rhombohedral Ag2Cu3Al2 [R3m], neutral C_i, vs. pure elements, 28 atoms/cell / BEEF-vdW (remark: doubtful: it includes the strain energy of another functional's geometry) / formation energy: 2.3 eV
orthorhombic Pt3Pd13 [Amm2], neutral V_Pd (site 1 of 7), 32 atoms/cell / r²SCAN / average displacement of first-nearest-neighbor atoms away from the defect site: -0.054 Å / largest displacement of a host atom: 0.087 Å
L12 TiAl3, (111) surface plane, 4.6 Å slab / rev-vdW-DF2 / electronic DOS in a window of about ±0.2 eV centered on the Fermi energy: 0.907 states/eV per atom
InBiO2, (10-10) surface slab, ~9 Å thick, indexed on the ordered crystal's axes / HSE06 (remark: doubtful) / E_vac − EF: 4.2 eV
monoclinic KMnF4 [P2_1/c] / LDA / largest local magnetic moment (spin contribution): 3.600 μ_B [measured: ordered moment 2.83 μB (for Mn, 1.5 K, neutron powder diffraction)]
MnFe5Pt2Ni8 [P1] / PBEsol / Mn–neighbour distance averaged over the 12 closest atoms: 2.540 Å
tetragonal La2PdGa [P4/mmm], (110) surface plane, 7.7 Å slab / TASK / E_vac − EF: 2.4 eV
trigonal InSnO3 [P-31m] / PBEsol / onset energy of strong light absorption (abs. coeff. 10/μm): 2.540 eV / R(589 nm): 16.68 % / index of refraction at 589 nm: 2.350 / extinction coefficient k at 589 nm: 0.241 / index of refraction at 193 nm: 1.792 / extinction coefficient k at 193 nm: 0.868